Task: estimate the DFT (PBE) result for MnIr2Au (space group Pmm2, no. 25) (cell parameters taken from MnCo2Au).
Answer: total magnetic moment per atom 0.84 μ_B/atom

Q: What does DFT (PBE) give for Cu6SnGe (space group Pmm2) (+1.6% uniaxial strain along [010])?
A: The atomic volume is 13.9 Å³ per atom.

In experiments on NiSi (Pnma) at ambient pressure, the volume is 12.09 Å³/atom (diffraction).
Task: estimate the DFT (r2SCAN) result for MnP-type NiSi (space group Pnma) (at 8 GPa).
Answer: atomic volume 11.4 Å³ per atom

Q: What does vdW-DF-cx give for ordered MgSe0.25Te0.75 (space group P3m1, no. 156) (-0.75% equibiaxial strain in (0001))?
A: The theoretical minimum vertical band gap is 2.167 eV.

Task: estimate the DFT (PBE) result for MoAg (space group Cmmm).
Answer: atomic volume 16.5 Å³ per atom

Q: What does HSE06@PBE give for scheelite ZrGeO4?
A: The theoretical minimum vertical band gap is 6.099 eV.

Task: estimate the MACE-MPA-0 (machine-learned potential) result for Sr2ZrSnO6 (space group P4/m) (remark: without LO-TO splitting).
Answer: highest phonon wavenumber at q = 0 (without LO–TO splitting) 702 1/cm

Q: What does DFT (PBEsol) give for Ag2NiSn (space group Pm, no. 6)?
A: The atomic volume is 16.3 Å³ per atom.

Task: estimate the DFT (PBEsol) result for In2GaSbAs2 (space group Imm2).
Answer: formation energy -0.18 eV atom⁻¹

Task: estimate the GFN1-xTB (tight binding) result for a 2D slab of ordered MoSe0.5S1.5 (-0.8% equibiaxial in-plane strain).
Answer: theoretical VBM–CBM gap 1.41 eV

Q: What does DFT (LDA) give for In2PSb (space group P-4m2) (on the lattice of In2AsSb)?
A: The lowest Γ-point phonon frequency excluding acoustic modes (imaginary reported as negative) is 38.50 1/cm.

In the lab, BN (hexagonal layered, P63/mmc) shows a smallest direct gap of 6.36 eV (film, 300 K, photocurrent excitation spectroscopy).
Task: estimate the GW (G0W0 from PBE) result for h-BN (space group P63/mmc, no. 194) (+1.5% equibiaxial strain in (0001)).
Answer: theoretical minimum vertical band gap 4.744 eV

Q: What does DFT (PBE) give for ZrVMnOs (space group F-43m)?
A: The atomic volume is 14.9 Å³ per atom.

Task: estimate the DFT (PBE) result for Zr3Ti3CrN7 (space group Cm, no. 8).
Answer: crystallographic density Dx 6.273 g/cm3, avg. NN distance rNN 2.135 Å, cell length a 9.825 Å, b lattice parameter 4.430 Å, unit cell dimension c 6.977 Å and conventional unit cell angle β 98.52 °

Q: What does DFT (PBEsol) give for ZrMoO4 (space group P21) (+3% uniaxial strain along [001])?
A: The atomic volume is 11.0 Å³ per atom.

Q: What does PET-MAD-S 1.6 (machine-learned potential) give for Zr10Al6O (space group P-31m, no. 162) (-2.4% equibiaxial strain in (11-20))?
A: The atomic volume is 18.9 Å³ per atom.